formula, space group, method, result, measured
L10 CoPt, #123, DFT (PBE), average DOS within approximately ±0.2 eV of the Fermi level 1.131 states/eV per atom; average electron speed at the Fermi level 3.790 10⁵ m/s; DOS spin polarization near EF -64.52 %; largest atomic spin magnetic moment 1.925 μ_B; ΔE relative to the CsCl-type structure -175.1 meV per atom, "ordered moment = 1.7 μB (for Co, on a powder)"
PbCaZr2O6, P4/mmm, DFT (PBE), effective mass of electrons 0.63 mₑ, -